Computed values

* Li4ZnCd3As4 (P-43m, cubic): PET-OMAD-S (machine-learned potential) E_f -0.47 eV per atom
* AlCoCu2 (P4mm, tetragonal): DFT-LDA (remark: doubtful: it includes the strain energy of another functional's geometry) E_f -0.16 eV per atom
* WHfSi (I4mm): r2SCAN meta-GGA E_f -0.21 eV per atom
* VWCN (R3m, rhombohedral): RPBE E_f -0.26 eV per atom
* YPd2Si2 (I4/mmm): MACE-MPA-0 (machine-learned potential) E_f -0.96 eV per atom
* KO3Cl phase II: MS2 E_f -0.66 eV per atom; vs experiment: KO3Cl (P21/m): formation enthalpy -397.7 kJ/mol (298.15 K, National Bureau of Standards evaluation of thermochemical measurements)
* Sc3RhAu2 (P-3m1, trigonal): BLYP (remark: doubtful: it includes the strain energy of another functional's geometry) E_f -0.90 eV per atom
* RuIrPtCu (P3m1): optB86b-vdW E_f 0.06 eV per atom
* L10 TiGa (P4/mmm): DFT-LDA (remark: doubtful: it includes the strain energy of another functional's geometry) E_f -0.55 eV per atom
* Zr2VN3 (P-3m1, trigonal): DFT (PBE) (remark: doubtful) E_f -1.45 eV per atom
* Cr3Ge (Pm-3n, cubic): DFT-LDA E_f -0.18 eV per atom
* YSc2AlN4 (Cmmm, orthorhombic): DFT (PBEsol) E_f -1.73 eV per atom
* Ba2SrAl3Ge3H3 (R3, rhombohedral): PET-OMAD-S (machine-learned potential) E_f -0.55 eV per atom
* Hf2TiNbN4 (I-4m2): r2SCAN meta-GGA E_f -1.70 eV per atom
* Zr3NbC4 (Pm-3m, cubic): DFT (PBEsol) E_f -0.86 eV per atom
* AuCu3-type ScIn3 (Pm-3m, cubic): DFT (PBEsol) E_f -0.37 eV per atom